## Ti5ON4 (I4/m)
GGA-PBEsol results
average volume per atom: 9.3 Å³ per atom

## Ca(N3)2 (Fddd)
r2SCAN+rVV10 results
average volume per atom: 12.9 Å³ per atom

## Ca2Pd2Ag (Immm)
r²SCAN results
average volume per atom: 21.8 Å³ per atom

## KTaSiS5 (P1)
r2SCAN+rVV10 results
average volume per atom: 23.4 Å³ per atom

## ZnIBr (C2/m)
r²SCAN results
average volume per atom: 37.7 Å³ per atom

## Sc2WO6 (P212121)
r²SCAN results
average volume per atom: 11.7 Å³ per atom

## LaCo3Ni2 (P6/mmm)
r²SCAN results
average volume per atom: 14.3 Å³ per atom

## Se6Br2 (C2)
r2SCAN+rVV10 results
average volume per atom: 28.5 Å³ per atom

## Sc2MoC2N (P6_3/mmc)
GGA-PBEsol results
average volume per atom: 10.9 Å³ per atom

## LiCa2BC2 (P4/mbm)
r²SCAN results
average volume per atom: 15.5 Å³ per atom

## Cs2Rb3AgSb2 (R-3m)
r2SCAN+rVV10 results
average volume per atom: 41.8 Å³ per atom

## Cs2BaCeO4 (I-4)
r²SCAN results
average volume per atom: 26.4 Å³ per atom

## Tl2Cu2HfTe4 (C222)
r2SCAN+rVV10 results
average volume per atom: 29.0 Å³ per atom

## Ac2MgTl (Fm-3m)
GGA-PBE results
average volume per atom: 35.2 Å³ per atom

## RbBa3Ge4 (Pmm2)
r²SCAN results
average volume per atom: 33.6 Å³ per atom

## SrGa2N2 (R-3m)
HSE results
average volume per atom: 14.3 Å³ per atom

## PbTaSeS (P3m1)
r²SCAN results
average volume per atom: 23.2 Å³ per atom

## AuScS2 (R-3m)
r2SCAN+rVV10 results
average volume per atom: 22.4 Å³ per atom

## Pd2PbBi (P-6m2)
r²SCAN results
average volume per atom: 22.3 Å³ per atom

## Ra2YPaO6 (Fm-3m)
r²SCAN results
average volume per atom: 17.4 Å³ per atom

## NbCoB (Pnma)
r²SCAN results
average volume per atom: 10.8 Å³ per atom

## PbBi2Te2Se2 (R-3m)
optB86b-vdW results
average volume per atom: 31.7 Å³ per atom

## LuCuSe2 (P2/m)
r²SCAN results
average volume per atom: 22.2 Å³ per atom

## LiLuO2 (Pnma)
r²SCAN results
average volume per atom: 11.8 Å³ per atom

## TaSe4 (Cccm)
r²SCAN results
average volume per atom: 26.6 Å³ per atom

## BaIr2P2 (I4/mmm)
DFT-LDA results
average volume per atom: 19.0 Å³ per atom
lab value: volume 19.58 Å³/atom (diffraction)

## ThSi2-type YSi2 (I41/amd)
r2SCAN+rVV10 results
average volume per atom: 19.0 Å³ per atom
lab value: YSi2 (P6/mmm): volume 17.53 Å³/atom (diffraction)

## Ba4N2Te (P2/m)
r2SCAN+rVV10 results
average volume per atom: 33.2 Å³ per atom

## Li2TiGeO5 (Pmn21)
r²SCAN results
average volume per atom: 10.7 Å³ per atom

## Ti2NbB4Cl2 (P-3m1)
r2SCAN+rVV10 results
average volume per atom: 12.0 Å³ per atom

## Ba2PdAl7 (P4mm)
r²SCAN results
average volume per atom: 23.0 Å³ per atom

## NaIrO3 (Pmma), no spin
r²SCAN results
average volume per atom: 12.0 Å³ per atom